First-principles data

At the HSE06+D3 level, CaGeO₃ perovskite (Pnma) shows a formation energy of -2.46 eV per atom. Experiment gives CaGeO3 (triclinic, P-1) a formation enthalpy of -1285.3 kJ/mol (298 K).
At the HSEsol level, Ti₃SiC₂ (P6₃/mmc) shows a formation energy of -1.00 eV per atom.
At the HSE06+D3 level, Co3S4 (Fd-3m) shows a formation energy of -0.69 eV per atom. In the lab, it shows a formation enthalpy of -359.2 kJ/mol, or -0.5318 eV/atom (298 K).
According to PBE, helvine (Mn₄Be₃Si₃O₁₂S) has a formation energy of -2.24 eV per atom.
According to r²SCAN+D4, otavite (CdCO₃) has a formation energy of -1.54 eV per atom. In experiments on CdCO3 (R-3c), the formation enthalpy is -750.6 kJ/mol (otavite, 298 K).
At the vdW-DF3-opt2 level, K2B4O7 (P-1) shows a formation energy of -2.54 eV per atom. Experimentally, K2B4O7 (phase not stated) has a formation enthalpy of -796.9 kcal/mol (polycrystal, 298 K, solution calorimetry).
According to RPBE, InAgCs₂Cl₆ double perovskite has a formation energy of -1.36 eV per atom.
At the PBE+U level, rutile FeF₂ (P4₂/mnm) shows a formation energy of -2.61 eV per atom. Measurements on it find a formation enthalpy of -711.3 kJ/mol (298 K).
At the BLYP level, antifluorite Rb2S (Fm-3m) shows a formation energy of -1.12 eV per atom. When it is measured, the formation enthalpy is -365 kJ/mol (298 K).
At the vdW-DF-cx level, SrMg3SiN4 (I41/a) shows a formation energy of -1.13 eV per atom.
At the vdW-DF2 level, V₂CaO₆ (C2/m) shows a formation energy of -2.94 eV per atom. Experiment gives V2CaO6 (C2/m) a formation enthalpy of -2329 kJ/mol (298 K, Kubaschewski's thermochemical tables).
At the r²SCAN+rVV10 level, M'-TaYO₄ (P2/c) shows a formation energy of -3.62 eV per atom. As measured, TaYO4 (P2/c) has a formation enthalpy of -2067 kJ/mol (M' monoclinic, powder, 298 K, oxide melt solution calorimetry with literature oxide enthalpies).
According to rVV10, Sn₂RbBr₅ (I4/mcm) has a formation energy of -1.09 eV per atom.
At the PBE level, Li₂MoO₆Te (P2₁/c) shows a formation energy of -1.80 eV per atom.
At the HSE06+D3 level, WOF₄ (P-1) (remark: D3 may have made this false) shows a formation energy of -2.56 eV per atom. Experiment gives WOF4 (C2/m) a formation enthalpy of -1394.4 kJ/mol (298.15 K).
According to LDA, rock-salt RbH (Fm-3m) has a formation energy of -0.28 eV per atom. Experimentally, it has a formation enthalpy of -52.3 kJ/mol (powder, tabulated standard enthalpy of formation).